Computed values

1. Al7GaP8 (#6), uniaxially strained by -1% along [010]: r2SCAN a-axis lattice constant 6.361 Å, b-axis length 7.654 Å, cell length c 6.712 Å, theoretical density 2.573 g cm⁻³, average nearest-neighbor distance 2.361 Å, d_min(Ga–first shell) 2.362 Å
2. TaRuSr2O6 (#123), uniaxially strained by +0.75% along [110]: PBEsol a-axis lattice constant 3.983 Å, cell length c 7.890 Å, theoretical density 7.342 g cm⁻³, average nearest-neighbor distance 2.107 Å, d_min(Sr–first shell) 2.654 Å, maximum first-shell bond length around strontium 2.961 Å
3. B1 KI, under an applied pressure of 4.5 GPa: r2SCAN a-axis lattice constant 6.608 Å, theoretical density 3.821 g cm⁻³, average nearest-neighbor distance 3.304 Å, d_min(K–first shell) 3.304 Å, maximum first-shell bond length around potassium 3.304 Å, ΔV/V -19.21 % [lab value: KI (B1, Fm-3m) at ambient pressure: density 3.13 g/cm³; KI (Fm-3m) at ambient pressure: a = 7.05 Å (298 K)]
4. SnRuSr2O6 (#123): PBE (remark: not the ground state) a-axis lattice constant 4.017 Å, cell length c 8.190 Å, theoretical density 6.169 g cm⁻³, average nearest-neighbor distance 2.171 Å, d_min(O–first shell) 2.009 Å, maximum first-shell bond length around oxygen 2.083 Å
5. Hg3Sb (Pmmm): PBEsol a-axis lattice constant 3.218 Å, b-axis length 5.347 Å, cell length c 5.679 Å, theoretical density 12.29 g cm⁻³, average nearest-neighbor distance 3.120 Å, d_min(Sb–first shell) 3.120 Å
6. TaVO5 (P21/m), at 10 GPa: r2SCAN a-axis lattice constant 3.831 Å, b-axis length 3.664 Å, cell length c 12.23 Å, theoretical density 6.033 g cm⁻³, average nearest-neighbor distance 1.792 Å, d_min(V–first shell) 1.600 Å
7. FeB-type HfSi, -1% (001) biaxial strain: PBE a-axis lattice constant 6.828 Å, b-axis length 3.754 Å, cell length c 5.273 Å, theoretical density 10.15 g cm⁻³, average nearest-neighbor distance 2.573 Å, d_min(Si–first shell) 2.455 Å [lab value: HfSi (Pnma): a = 6.889, b = 3.772, c = 5.223 Å (diffraction, on the paper's own axes); unstrained HfSi (FeB type, Pnma): density 10.27 g/cm³]
8. W3Ta2N5 (#187), +0.8% (0001) biaxial strain: PBE a-axis lattice constant 2.932 Å, cell length c 14.41 Å, theoretical density 15.23 g cm⁻³, average nearest-neighbor distance 2.212 Å, d_min(Ta–first shell) 2.225 Å, maximum first-shell bond length around tantalum 2.232 Å
9. CrLi3S4 (#215): PBEsol a-axis lattice constant 5.851 Å, theoretical density 1.666 g cm⁻³, average nearest-neighbor distance 2.231 Å
10. GeSiO4 (C2), -0.75% uniaxial strain along [100]: PBE a-axis lattice constant 8.974 Å, b-axis length 5.052 Å, cell length c 9.071 Å, theoretical density 2.871 g cm⁻³, average nearest-neighbor distance 1.677 Å, d_min(Si–first shell) 1.644 Å
11. W3MnCo4P4 (Pm), -1.6% biaxial strain in the (010) plane: PBEsol a-axis lattice constant 5.702 Å, b-axis length 3.682 Å, cell length c 6.543 Å, theoretical density 11.68 g cm⁻³, average nearest-neighbor distance 2.215 Å, d_min(Mn–first shell) 2.260 Å
12. GeScSbSe4 (#119): PBEsol a-axis lattice constant 5.552 Å, cell length c 11.02 Å, theoretical density 5.429 g cm⁻³, average nearest-neighbor distance 2.711 Å
13. TiZr2HfO8 (#12): PBEsol a-axis lattice constant 9.534 Å, b-axis length 6.324 Å, cell length c 4.787 Å, theoretical density 6.176 g cm⁻³, average nearest-neighbor distance 2.013 Å, lattice angle β of the conventional cell 90.19 deg
14. TaAlSr2O6 (#12), uniaxially strained by -1.5% along [010]: PBEsol a-axis lattice constant 9.572 Å, b-axis length 5.422 Å, cell length c 5.527 Å, theoretical density 6.797 g cm⁻³, average nearest-neighbor distance 2.061 Å, d_min(Ta–first shell) 1.975 Å
15. Ni3PdGe4 (#6), under an applied pressure of 15 GPa: PBEsol a-axis lattice constant 5.303 Å, b-axis length 3.375 Å, cell length c 5.690 Å, theoretical density 9.342 g cm⁻³, average nearest-neighbor distance 2.315 Å, d_min(Ni–first shell) 2.251 Å
16. Al2Mo3TiC2 (#156): PBEsol a-axis lattice constant 3.000 Å, cell length c 13.42 Å, theoretical density 6.571 g cm⁻³, average nearest-neighbor distance 2.258 Å, d_min(Mo–first shell) 2.098 Å, maximum first-shell bond length around molybdenum 2.102 Å
17. TaK3O8 (#121), +0.8% (001) biaxial strain: r2SCAN a-axis lattice constant 6.866 Å, cell length c 7.729 Å, theoretical density 3.885 g cm⁻³, average nearest-neighbor distance 1.849 Å, d_min(Ta–first shell) 2.008 Å, maximum first-shell bond length around tantalum 2.062 Å [lab value: unstrained TaK3O8 (I-42m): a = 6.8 Å (powder X-ray diffraction)]
18. ZrSiC2 (P63mc): PBE a-axis lattice constant 3.313 Å, cell length c 11.30 Å, theoretical density 4.429 g cm⁻³, average nearest-neighbor distance 1.983 Å
19. CoMgO2 (#166), under an applied pressure of 4 GPa: PBEsol a-axis lattice constant 2.919 Å, cell length c 14.61 Å, theoretical density 5.325 g cm⁻³, average nearest-neighbor distance 2.068 Å, d_min(Mg–first shell) 2.057 Å, maximum first-shell bond length around magnesium 2.057 Å
20. ZnSnO2 (#99), under an applied pressure of 6 GPa: r2SCAN+rVV10 a-axis lattice constant 3.765 Å, cell length c 4.029 Å, theoretical density 6.283 g cm⁻³, average nearest-neighbor distance 2.031 Å, d_min(O–first shell) 1.985 Å, maximum first-shell bond length around oxygen 2.170 Å
21. KLaTi2O6 (Amm2): PBEsol a-axis lattice constant 7.804 Å, b-axis length 5.497 Å, cell length c 5.497 Å, theoretical density 5.208 g cm⁻³, average nearest-neighbor distance 2.086 Å
22. Sn7Ge2Si7 (#156), under an applied pressure of 3 GPa: r2SCAN a-axis lattice constant 4.126 Å, cell length c 27.48 Å, theoretical density 4.806 g cm⁻³, average nearest-neighbor distance 2.496 Å, d_min(Si–first shell) 2.319 Å, maximum first-shell bond length around silicon 2.590 Å
23. Zn3HgSe4 (Pm), -0.5% biaxial strain in the (010) plane: PBEsol a-axis lattice constant 6.653 Å, b-axis length 4.074 Å, cell length c 7.023 Å, theoretical density 6.215 g cm⁻³, average nearest-neighbor distance 2.460 Å, d_min(Se–first shell) 2.410 Å
24. SnGeSi4 (#156), uniaxially strained by -0.75% along [1-100]: PBE a-axis lattice constant 4.016 Å, cell length c 9.927 Å, theoretical density 3.619 g cm⁻³, average nearest-neighbor distance 2.422 Å, d_min(Sn–first shell) 2.530 Å, maximum first-shell bond length around tin 2.622 Å